## ClRb (R3̄m), under +1% of biaxial strain in the (111) plane
PBE0 results
calculated maximum gap around the Fermi energy: 6.832 eV
calculated E_gap (HOMO-LUMO): 6.832 eV
experiment: unstrained ClRb (rocksalt, Fm-3m): band gap = 8.2 eV (80 K, direct, Γ15(3/2)-Γ1 interband threshold, optical absorption)

## orthorhombic LiMgN
HSE06 results
calculated maximum gap around the Fermi energy: 3.480 eV
calculated E_gap (HOMO-LUMO): 3.480 eV
experiment: LiMgN (alloy, Fm-3m): band gap = 3.2 eV (photoacoustic spectroscopy)

## ordered WS₁.₂₅Se₀.₇₅ (Cm)
r2SCAN+D3(BJ) results
calculated maximum gap around the Fermi energy: 0.930 eV
calculated E_gap (HOMO-LUMO): 0.930 eV

## Hf₂O₈TiV (Pm), indium substitutional on hafnium (site 2 of 2), 1 in 4
TPSS results
calculated maximum gap around the Fermi energy: 2.106 eV
calculated E_gap (HOMO-LUMO): 0.268 eV

## InAu7O4 (C2/m)
PBE results
calculated maximum gap around the Fermi energy: 0.483 eV
calculated E_gap (HOMO-LUMO): 0.483 eV

## BiSb₃Se₆, tin substitutional on antimony (site 1 of 3) in a sheet, 1 in 6
HSE06 results
calculated maximum gap around the Fermi energy: 0.324 eV
calculated E_gap (HOMO-LUMO): 0.000 eV

## ordered Ge₀.₁₂₅Si₀.₈₇₅ (Amm2), neutral hydrogen interstitial, 32-atom cell
GFN1-xTB (tight binding) results
calculated maximum gap around the Fermi energy: 0.325 eV
calculated E_gap (HOMO-LUMO): 0.000 eV

## BiSbSe2Te, I substituting for Te in a sheet, 25% I
PW91 results
remark: doubtful: the moment doesn't fit the electron count, so bands are partly filled on this k-mesh
calculated maximum gap around the Fermi energy: 0.683 eV
calculated E_gap (HOMO-LUMO): 0.000 eV

## chalcopyrite CuGaSe2 (I-42d), under +1.2% of biaxial strain in the (001) plane
r²SCAN results
calculated maximum gap around the Fermi energy: 0.464 eV
calculated E_gap (HOMO-LUMO): 0.464 eV
experiment: unstrained CuGaSe2 (chalcopyrite, I-42d): band gap = 1.65 eV (direct)

## ordered Ga₀.₇₅Al₀.₂₅N (P3m1), neutral gallium monovacancy (site 2 of 3), 32-atom cell
WC results
remark: doubtful: the moment doesn't fit the electron count, so bands are partly filled on this k-mesh
calculated maximum gap around the Fermi energy: 1.288 eV
calculated E_gap (HOMO-LUMO): 0.000 eV
experiment: Ga0.75Al0.25N (alloy, P63mc): band gap = 3.95 eV (film, 106 nm, 300 K, spectroscopic ellipsometry)

## ordered ZnSe₀.₅Te₀.₅ (R3m)
LDA results
calculated maximum gap around the Fermi energy: 0.446 eV
calculated E_gap (HOMO-LUMO): 0.446 eV
experiment: ZnSe0.5Te0.5 (alloy, F-43m): band gap = 2.3 eV

## N₈Si₅Zr (I4̄)
HSE06@PBE results
calculated maximum gap around the Fermi energy: 4.633 eV
calculated E_gap (HOMO-LUMO): 4.633 eV

## GaInO₃ (R3̄), lead substitutional on gallium, 12.5% Pb
PBEsol results
calculated maximum gap around the Fermi energy: 1.075 eV
calculated E_gap (HOMO-LUMO): 0.000 eV
experiment: undoped GaInO3 (β-Ga2O3 type, C2/m): band gap = 3.3 eV (approximate)

## CdO₃Se (Pnma)
WC results
calculated maximum gap around the Fermi energy: 3.180 eV
calculated E_gap (HOMO-LUMO): 3.180 eV

## SnSb2Te4, Bi substituting for Sn in a sheet, under +1% of biaxial strain in its plane, 1 in 4
PBE+D3(BJ) results
calculated maximum gap around the Fermi energy: 0.446 eV
calculated E_gap (HOMO-LUMO): 0.000 eV

## Al₆As₃NP₂ (P31m), tin substitutional on aluminum (site 1 of 3), 1 in 18
PBEsol+D3(BJ) results
calculated maximum gap around the Fermi energy: 0.549 eV
calculated E_gap (HOMO-LUMO): 0.000 eV

## ordered WS₀.₇₅Se₁.₂₅ (Pm)
PBEsol0 results
calculated maximum gap around the Fermi energy: 1.992 eV
calculated E_gap (HOMO-LUMO): 1.992 eV

## Ga3AlN2P2 (Cm)
r2SCAN+D3(BJ)-ATM results
calculated maximum gap around the Fermi energy: 0.729 eV
calculated E_gap (HOMO-LUMO): 0.729 eV

## Cl₆Cs₂Sb (I4₁/amd), neutral cesium monovacancy, 36-atom cell
HSE06+D3(BJ) results
calculated maximum gap around the Fermi energy: 2.943 eV
calculated E_gap (HOMO-LUMO): 0.000 eV
net magnetic moment of the simulation cell (spin only): 1 Bohr magnetons
largest local spin magnetic moment μ_spin: 0.155 Bohr magnetons

## ordered Sc₀.₇₅In₀.₂₅N (Cmmm)
PBEsol results
calculated maximum gap around the Fermi energy: 0.679 eV
calculated E_gap (HOMO-LUMO): 0.679 eV

## BO₄Sb (I4₁/amd)
WC results
calculated maximum gap around the Fermi energy: 3.112 eV
calculated E_gap (HOMO-LUMO): 1.667 eV

## Li₃S₃Sb (R3̄)
HSE06@PBE results
calculated maximum gap around the Fermi energy: 2.727 eV
calculated E_gap (HOMO-LUMO): 2.727 eV

## GeN₄Si₂ (Pm), neutral nitrogen monovacancy (site 1 of 8), 28-atom cell
PBEsol results
remark: doubtful: the moment doesn't fit the electron count, so bands are partly filled on this k-mesh
calculated maximum gap around the Fermi energy: 1.162 eV
calculated E_gap (HOMO-LUMO): 0.000 eV

## MnRb₂S₂ (Ibam)
LDA+U results
calculated maximum gap around the Fermi energy: 1.637 eV
calculated E_gap (HOMO-LUMO): 1.637 eV

## Al₃O₆Y (R3), neutral aluminum monovacancy (site 2 of 3), 40-atom cell
PBEsol results
calculated maximum gap around the Fermi energy: 4.751 eV
calculated E_gap (HOMO-LUMO): 0.000 eV

## zincblende InP (F4̄3m)
RPBE+D3 results
calculated maximum gap around the Fermi energy: 0.797 eV
calculated E_gap (HOMO-LUMO): 0.797 eV
experiment: band gap = 1.34 eV (zincblende, 300 K, direct)

## Al₂GaIn₃N₆ (P3m1)
PBE+D3 results
calculated maximum gap around the Fermi energy: 0.318 eV
calculated E_gap (HOMO-LUMO): 0.318 eV

## ordered Ge₁.₅Si₁.₅N₄ (P6̄), oxygen substitutional on nitrogen (next to 3 Ge), 1 in 16
PBEsol results
calculated maximum gap around the Fermi energy: 2.647 eV
calculated E_gap (HOMO-LUMO): 0.000 eV

## Mo₄S₃SeTe₄, nanosheet
PBEsol results
calculated maximum gap around the Fermi energy: 1.224 eV
calculated E_gap (HOMO-LUMO): 1.224 eV

## AlO₃Y (Imma), zirconium substitutional on yttrium, 1 in 8
LDA results
calculated maximum gap around the Fermi energy: 4.014 eV
calculated E_gap (HOMO-LUMO): 0.000 eV

## ordered In₀.₇₅Ga₀.₂₅Se (P3m1), aluminum substitutional on gallium, 1 in 4
HSE06@PBE results
calculated maximum gap around the Fermi energy: 1.069 eV
calculated E_gap (HOMO-LUMO): 1.069 eV

## K3Ta2NbO9 (P4/mmm), Cl substituting for O (site 2 of 4), 1 in 36
r2SCAN+D3(BJ) results
calculated maximum gap around the Fermi energy: 2.140 eV
calculated E_gap (HOMO-LUMO): 0.000 eV